DFT results

DFT (PBE) predicts that Pb2TiSnO6 in P4/mmm, #123 (remark: doubtful) has an average electron effective mass of 0.76 m0.

DFT (PBEsol) predicts that 3R-calcium disilicide in R-3m, #166 has a cell volume per atom of 22 Å^3/atom. In the lab, CaSi2 (P-3m1) shows a volume of 22.25 Å³/atom (diffraction).

DFT (PBE) gives Na5AuO2S in P4/mmm, #123 an a of 4.593 Å, a unit-cell edge length c of 8.558 Å, a mass density of 3.458 g/cm3, an average nearest-neighbor distance of 2.289 Å, a minimum distance from S to its nearest neighbors of 3.033 Å and a longest S–neighbour distance in the first coordination sphere of 3.248 Å.

DFT (PBEsol) predicts that VWO5 in I4mm, #107 (on the lattice of ZrWO5) has a density of states within about 0.2 eV of the Fermi energy of 0.377 states/eV per atom, a spin polarization P close to the Fermi level of 84.40 % and a maximum local spin moment of 0.895 Bohr magnetons.